Simulation summary

Formula, Space group, Case, Method, Result, experiment
fresnoite (Ba2TiSi2O8), -, -, an estimate of Ce³⁺'s light (r²SCAN+U ΔSCF and a learned potential's force constants), estimated Ce³⁺ Stokes shift 0.40 eV; predicted full width at half maximum of each of the two Ce³⁺ emission sub-bands at 300 K 262 meV, -
HfSn2O6, "Pbcn, orthorhombic", -, DFT-r2SCAN, atomic volume 12.0 Å3/atom, -
BaIBr(210) slab, "Pnma, orthorhombic", -, r²SCAN+rVV10, γ_surf 0.37 J/m2, -
BaCu2O2, "I41/amd, tetragonal", -, DFT-r2SCAN, density 5.97 g/cm^3; decomposition energy ΔE_d (compound minus competing phases) -4 meV atom⁻¹; atomization energy per atom 4.58 eV per atom, -
V3C, Cmcm, (021) surface, DFT-r2SCAN, work function 4.34 eV, -
Rb3Hg2Cl7, I4/mmm, -, DFT-r2SCAN, bulk modulus B 24 GPa, -
Sr5Cr3O12F, "P63, hexagonal", -, r²SCAN+U, formation energy per atom -2.80 eV per atom, -
AcHf2N3, Immm, -, DFT-r2SCAN, density 11.68 g/cm^3; decomposition energy ΔE_d (compound minus competing phases) -5 meV atom⁻¹; atomization energy per atom 6.82 eV per atom; DOS at E_F 0.28 per eV per atom, -
NiWO4, "P2/c, monoclinic", -, DFT-r2SCAN, calculated minimum vertical gap between the valence and conduction bands 2.29 eV; calculated E_g^SOC 2.16 eV, "band gap 2.97 eV (wolframite); NiWO4 (P2/c): smallest direct gap 3.0 eV (nanostructure, UV-Vis-NIR absorbance)"
Er2SiBr2, "P-3m1, trigonal", -, r²SCAN+rVV10, formation energy per atom -1.57 eV per atom, -
Y2V3O9, P21, -, r²SCAN+U, net magnetization 0.21 Bohr magnetons per atom, -
Ag2BeGeS4, "I-4, tetragonal", -, r²SCANh, formation energy per atom -0.56 eV per atom, -
Ag24Mg7TiF48, "P-1, triclinic", -, DFT-r2SCAN, atomic volume 13.3 Å3/atom, -
ReFeSi, "P3m1, trigonal", -, DFT-r2SCAN, atomic volume 12.5 Å3/atom, -
CuPtPSe2, Cmc21, -, r²SCAN+rVV10, calculated energy gap 0.00 eV, -
LaAu4(321) slab, "I4/mmm, tetragonal", -, DFT-r2SCAN, work function 4.31 eV, -